Simulation summary

According to r²SCAN+D4, BiCl in C2/m has a theoretical bandgap energy of 0.59 eV. At the r²SCAN+rVV10 level, La3TiAs5 in P63/mcm shows a theoretical bandgap energy of 0.00 eV. According to r2SCAN meta-GGA, Al2CTe in I-42d has a theoretical bandgap energy of 1.08 eV. At the optB86b-vdW level, BiInS3 in R3m shows a theoretical bandgap energy of 1.00 eV. Measurements on BiInS3 (Pnma) find a band gap of 1.3 eV (film, 500 nm, optical absorption). According to r2SCAN meta-GGA, SrAlSi in P-6m2 has a theoretical bandgap energy of 0.00 eV. Experiment gives SrAlSi (phase not stated) a band gap of 0 eV (a metal, no gap). At the HSE06 hybrid DFT level, Tl3CS3Cl in R3m shows a theoretical bandgap energy of 1.17 eV. According to HSE06 hybrid DFT, Na2TlTaSe4 in I-42m has a theoretical bandgap energy of 2.51 eV. At the r2SCAN meta-GGA level, SrTeO3 in P21/c shows a theoretical bandgap energy of 3.47 eV. At the HSE06 hybrid DFT level, CsK2P11 in R32 shows a theoretical bandgap energy of 2.67 eV. According to HSE06 hybrid DFT, NaCaScBr6 in P312 has a theoretical bandgap energy of 4.52 eV. At the r2SCAN meta-GGA level, TaO2(OCN) in P21 shows a theoretical bandgap energy of 2.95 eV. At the r2SCAN meta-GGA level, CsNb2HO5 in Pna21 shows a theoretical bandgap energy of 2.77 eV.